- ErNaO6Ti2 (Pmn2_1, #31): r2SCAN+rVV10 hydrostatic piezoelectric charge coefficient 10.6 pC/N, algebraically smallest principal piezoelectric strain constant under a polar-axis field -2.2 pC/N, largest shear component of the piezoelectric tensor dij 87.2 pC/N, k²_max (thickness-shear mode) 38.0 %
- chalcopyrite CdGeP2 (I-42d, #122): strained cells' stresses (r2SCAN+rVV10) P-wave modulus (AMSET input) 128 GPa
- FeSb3O7 (P21): r2SCAN meta-GGA formation energy -1.41 eV/atom
- L12 Pt3Sn (Pm-3m, #221): r2SCAN+rVV10 formation energy -0.41 eV/atom; vs measured: formation enthalpy -200 kJ/mol, or -0.52 eV per atom (give or take 0.022, at 298 K, by direct calorimetry)